Calculated properties

AlInP<sub>2</sub> [P3m1], +1.5% biaxial strain parallel to (0001)
functional: r2SCAN
lattice parameter a: 4.068 Å
lattice parameter c: 6.563 Å
mass density: 3.597 g/cm³
average distance from each atom to its closest neighbor: 2.428 Å
shortest P nearest-neighbour distance: 2.368 Å
longest P bond length in the first coordination shell: 2.565 Å

rhombohedral BiBaO<sub>3</sub>
functional: r2SCAN
average volume per atom: 16.6 Å³/atom
measured: volume = 16.52 Å³/atom (diffraction)